According to rev-vdW-DF2, L12 NiPd$_3$ has a bulk modulus B of 186 GPa.

At the DFT-PBE level, La$_2$YLuO$_6$ (P3m1) (remark: doubtful) shows a m$_h$* (harmonic average over directions) of 4.088 mₑ.

When Mn2Sb (P4/nmm) is measured, the volume is 18.17 Å³/atom (diffraction). At the DFT-PBE level, tetragonal Mn$_2$Sb shows a volume per atom of 16.6 Å³/atom.

According to DFT-PBEsol, ordered Si$_{0.25}$Ge$_{0.75}$ (P3m1) has a volume per atom of 22.0 Å³/atom.

According to PBE+D3, ordered Mg$_{0.5}$Zn$_{0.5}$O (Cmmm) ((001) biaxial strain, ε = +1.6%) (remark: without LO-TO splitting) has a highest-frequency Γ mode without LO–TO splitting of 588 cm-1.

According to DFT-PBE, AuCd (P6$_3$/mmc) has a computed band gap of 0.00 eV.

According to rSCAN, MgGaCH (P4/mmm) (remark: doubtful: it includes the strain energy of another functional's geometry) has a formation energy of 0.37 eV per atom.

According to PET-OMat-S (machine-learned potential), Si3NbC4 (Cmmm) has a bulk modulus B of 222 GPa.

According to PET-MAD-S 1.6 (machine-learned potential), CPb$_3$ (P$\bar{4}$m2) ((001) biaxial strain, ε = +2%) has a ΔE vs. the undeformed cell of 3.980 meV per atom and a mean biaxial stress (tension positive) of 1.111 GPa.

According to PET-OMat-S+D3(BJ) (machine-learned potential), HfPtS$_4$ (P2/m) has a formation energy of -1.01 eV per atom.

At the GFN1-xTB (tight binding) level, ZrSi4C5 (Imm2) (remark: doubtful) shows a m$_h$* (harmonic average over directions) of 3.956 mₑ.

According to DFT-PBEsol, ordered GaHf$_{0.5}$Zr$_{0.5}$P$_2$F (Imm2) (8 GPa) has a density of 6.213 g cm⁻³, an avg. NN distance r$_{NN}$ of 2.240 Å, a distance from fluorine to the furthest atom in its first coordination sphere of 2.313 Å and a dilatation ΔV/V of -18.79 %.

According to DFT (LDA), TaWMo$_2$Se$_8$ (Pmm2) ((010) biaxial strain, ε = +2.25%) has a D(E) averaged from about 0.4 eV below to about 0.4 eV above E$_F$ of 0.246 states/eV per atom.

According to MACE-MPA-0 (machine-learned potential), SrCaCo2O4 (I4/mmm) (+0.75% biaxial strain in the (110) plane) has a volume per atom of 13.2 Å³/atom.

According to PBEsol+D3(BJ), GaAl$_2$Sb$_3$ (Cc) has a m$_h$* (harmonic average over directions) of 0.134 mₑ.

At the rSCAN level, ordered Ti$_{1.5}$Hf$_{1.5}$AlC$_2$ (P$\bar{3}$m1) (keeping the Ti$_3$Nb$_3$Al$_2$C$_4$ lattice) shows a computed band gap of 0.00 eV.

Measurements on BiFeO3 (R3c) at ambient pressure find an ordered moment of 3.8 μB (for Fe, approximate). At the r2SCAN+rVV10 level, BiFeO$_3$ (R3c) (5 GPa) shows a polycrystalline shear modulus in the Voigt-Reuss-Hill approximation of 54.39 GPa, an E$_{Hill}$ of 146.1 GPa, a largest on-site spin moment of 3.717 μ_B, an isotropic Poisson ratio (VRH) of 0.343 and a polycrystalline longitudinal sound velocity of 5.084 km s⁻¹.

When SnTe (Fm-3m) is measured, the band gap is 0.2 eV. At the rev-vdW-DF2 level, rock-salt SnTe (Fm-3m) shows a computed band gap of 0.18 eV.

At the PW91 level, Ti$_2$ZrNbGe$_2$Si$_6$ (C222) (+1.6% biaxial (010) strain at constant perpendicular cell length) shows a D(E) averaged from about 0.4 eV below to about 0.4 eV above E$_F$ of 0.302 states/eV per atom.

According to DFT-PBE, CdSnMgO$_3$ (Pmm2) has a volume per atom of 18.0 Å³/atom.

According to SevenNet-l3i5+D3(BJ) (machine-learned potential), β-Mg3As2 (P-3m1) has a polycrystalline shear modulus in the Voigt-Reuss-Hill approximation of 23.71 GPa, an E$_{Hill}$ of 62.82 GPa, an elastic stiffness c11 of 102.7 GPa, an elastic stiffness c12 of 56.67 GPa, an elastic stiffness c13 of 38.27 GPa and an elastic stiffness c33 of 77.95 GPa.

According to DFT (LDA), ordered Ba$_{0.5}$Sr$_{0.5}$HfO$_3$ (P4/mmm) (9 GPa) has a computed E$_g$^dir of 3.773 eV.

When unstrained MgSiN2 (wurtzite-type superstructure, orthorhombic, Pna21) is measured, the band gap is 5.6 eV (powder, X-ray absorption and emission spectroscopy). According to GW (G0W0@PBE), MgSiN$_2$ (P3m1) ((0001) biaxial strain, ε = +0.5%) has a computed band gap of 2.71 eV.

At the PBE+D3(BJ) level, BaInBO$_3$F$_2$ (P$\bar{6}$2c) shows a volume per atom of 13.8 Å³/atom.